First-principles data

formula  space group  system  method  remark  net magnetization [μB per atom]  measured
NbHf₂VO₈  I4̄, #82  with the lattice vectors of AlHf₂NbO₈  AM05  -  0.2  -
TiV2NbO8  Cmmm  -0.5% biaxial strain in the (001) plane  PBEsol  -  0.2  -
CuGaO2  P3m1  at 2 GPa  PBE  -  0.0  -
CoNi3O4  Cmmm  +2% uniaxial strain along [001]  AM05  -  0.9  -
Ni₃Fe₂Mn  Pmmm, #47  (100) in-plane biaxial strain of +1.5%  PBEsol  -  1.4  -
BaFe2P2I2  C2/m  on the lattice of BaFe2P2Br2  PBEsol  -  0.4  -
MgHg2CoO4  Cm  on the lattice of MgCd2CoO4  PBEsol  -  0.0  -
Fe₄N  Pm3̄m, #221  +1% [001] uniaxial strain  rSCAN  -  2.2  unstrained Fe4N (γ', Pm-3m): saturation moment per atom = 1.76 μB (low temperature)
V₃As₂Se₃  P6̄2m, #189  shear strain of +1.5% between the [0001] and [11̄00] directions  LDA  not the ground state  0.4  -
Al₂CoPt  P4/mmm, #123  -  LDA  -  0.2  -
PtFe  Pm-3m  -  r2SCAN  not the ground state  1.8  PtFe (P4/mmm): saturation moment per atom = 1.7 μB (magnetization)
VTlRb₂F₆  P1̄, #2  -  PBE+U  -  0.2  -
PtCo₃Fe₂  Cmmm, #65  -2% [001] uniaxial strain  PBEsol  -  1.8  -
MnGeO3  R3c  at 2.5 GPa  r2SCAN  not the ground state  1.0  -
Fe2O3  R-3c  -  TPSS  -  0.4  Fe2O3 (γ, Fd-3m): saturation moment per atom = 0.46 μB (extrapolated to 0 K)
HgRuRb₂F₆  Fm3̄m, #225  -  vdW-DF-cx  -  0.2  -
RuTiSr₂O₆  P4/mmm, #123  +2.4% biaxial strain in (001), no Poisson relaxation  r2SCAN  doubtful  0.2  -
Ni₆La₆P₁₇  I4̄3m, #217  -  PBE  -  0.0  -
Ti4CrN5  I4/m  -  PBEsol  -  0.2  -
rutile FeF2  P42/mnm  +1% uniaxial strain along [001]  PBE  -  0.0  FeF2 (amorphous): saturation moment per atom = 1.3 μB (film, approximate; saturated at high field, below 21 K, magnetization)
NiPS₃  C2/m, #12  -  PBE+D3(BJ)  not the ground state  0.4  -
NbDyS₄  I4̄m2, #119  -  revTPSS  -  0.8  -
CrTi₆C₄Al  P6̄m2, #187  (0001) in-plane biaxial strain of +1%  PBEsol  -  0.2  -
MoVS4  P-6m2  -  r2SCAN+rVV10  -  0.2  -
cubic double perovskite ReCrSr₂O₆  -  (111) in-plane biaxial strain of -1.2%  PBEsol  doubtful  0.1  ReCrSr2O6 (Fm-3m): saturation moment per atom = 0.129 μB (film, magnetometry)
NiFeO₂  C2/m, #12  -0.5% [010] uniaxial strain  RPBE  -  0.0  -
Au₁₄GdCa₂Sb  P3m1, #156  -  PBE+U  -  0.4  -
Ni₃La₄O₈  I4/mmm, #139  +2% biaxial strain in (100), no Poisson relaxation  PBE  doubtful  0.1  -
Mn2GaPb2  P4/m  -  PBE  -  1.5  -
FeVN2Cl2  P-6m2  -  rev-vdW-DF2  -  0.7  -
CuNi₃Co₄  Pmmm, #47  pressure: 6 GPa  AM05  -  1.0  -
Sn₂MoS₆  C2/m, #12  (001) in-plane biaxial strain of -3.6%  LDA  doubtful: the run may have ended in a false, metastable or unconverged electronic or spin state  0.0  -